crystal & symmetry & case & theory & remark & result & observed \\
\hline
pseudobrookite Ga$_2$TiO$_5$ & - & - & SevenNet-l3i5 (machine-learned potential) & - & volume 12 Å³/atom & - \\
C$_4$F$_6$ & R$\bar{3}$m, #166 & ε$_{biax}$ = +3% in the (0001) plane & SevenNet-l3i5+D3(BJ) (machine-learned potential) & - & volume 14 Å³/atom & - \\
C$_{18}$H$_{10}$Cl$_2$ & P$\bar{1}$, #2 & pressurized to 1 GPa & rVV10 & doubtful: the cell isn't fully relaxed & hole mass (harmonic mean over directions) 2.702 m_e & - \\
BeZn$_3$TeS$_3$ & R3m, #160 & - & mBEEF & - & onset of strong absorption (10 per μm) 3.824 eV; reflectance at 589 nm 19.31 %; refractive index at 589 nm 2.568; extinction coefficient at 589 nm 0.001; refractive index at 193 nm 2.807; extinction coefficient at 193 nm 2.390 & - \\
LiTaTe$_2$ & P6$_3$/mmc, #194 & - & PBEsol & without LO-TO splitting & top optical phonon 348 cm-1 & - \\
MgAg$_4$As$_2$ & R$\bar{3}$m, #166 & - & LAK & doubtful: it includes the strain energy of another functional's geometry & energy of formation 0.0 eV/atom & - \\
CuS$_2$C$_2$O$_6$F$_6$ & P$\bar{1}$, #2 & -1% uniaxial deformation along [010] & r2SCAN+D3(BJ) & - & volume 12 Å³/atom & unstrained CuS2C2O6F6 (P-1): volume = 13.02 Å³/atom (diffraction) \\
TaV$_2$Mo$_3$ & I4/mmm, #139 & - & r2SCAN+SOC & doubtful: it includes the strain energy of another functional's geometry & energy of formation -0.1 eV/atom & - \\
CoPdNi$_4$ & C2/m, #12 & -1.5% uniaxial deformation along [100] & r2SCAN & - & net moment 0.9 μB/atom & - \\
Sn$_3$CuAu$_2$ & R$\bar{3}$c, #167 & - & PBEsol & - & density of states within about 0.4 eV of the Fermi level 0.352 states/eV per atom & - \\
copper sulfate & I$\bar{4}$, #82 & - & r2SCAN & - & largest spin moment on one atom 0.700 μB & CuSO4 (Pnma): ordered moment = 0.83 μB (for Cu, 4.2 K) \\
SbS$_2$H & R3m, #160 & - & rVV10 & without LO-TO splitting & top optical phonon 564 cm-1 & - \\
HfZr$_3$O$_8$ & P422, #89 & - & r2SCAN & - & volume 11 Å³/atom & - \\
NbPt$_6$Zn & Cmmm, #65 & - & r2SCAN & - & volume 15 Å³/atom & - \\
CuAl$_2$S$_3$I & Cm, #8 & +4.5% uniaxial deformation along [100] & PBEsol & - & energy relative to the unstrained cell 9.946 meV/atom; uniaxial stress, positive in tension 3.212 GPa & - \\
Y4IrS3 & Cmmm & - & TM & - & density of states within about 0.2 eV of the Fermi level 0.637 states/eV per atom & - \\
CuGaSi$_2$O$_6$ & R3, #146 & ε$_{biax}$ = -2% in the (0001) plane & r2SCAN & - & mean electron mass 0.38 m_e & - \\
Al2PAs & Pmn21 & +2.4% uniaxial strain along [010] & PBEsol & - & static permittivity 11 & - \\
magnesium zirconate & R$\bar{3}$c, #167 & - & r2SCANh & - & theoretical band gap 5.6 eV & - \\
Sc$_2$GeO$_5$ & C2/c, #15 & -2% uniaxial deformation along [010] & SG4 & - & energy relative to the unstrained cell 2.971 meV/atom; uniaxial stress, positive in tension -3.547 GPa & - \\
cobalt(II) oxide & P4$_2$/mmc, #131 & - & PBEsol & - & density of states within about 0.2 eV of the Fermi level 1.086 states/eV per atom; mean Fermi velocity 1.633 10⁵ m/s; spin polarisation near the Fermi level -67.00 %; largest spin moment on one atom 0.481 μB & CoO (NaCl type, Fm-3m): ordered moment = 3.8 μB (for Co, extrapolated to 0 K) \\
Sr$_2$LaTaO$_6$ & C2/m, #12 & ε$_{biax}$ = -2% in the (001) plane & HSE06 & - & lattice constant a 9.996 Å; lattice constant b 5.857 Å; lattice constant c 6.034 Å; density 6.615 g/cm³; mean distance to the nearest neighbour 2.134 Å; shortest distance from La to its first shell of neighbours 2.359 Å & - \\
SrLa$_2$HfO$_6$ & R$\bar{3}$, #148 & - & PBEsol & - & bulk modulus 99 GPa & - \\
Mn$_3$ZnGe$_2$ & P6/mmm, #191 & - & SevenNet-0 (machine-learned potential) & - & energy of formation 0.0 eV/atom & - \\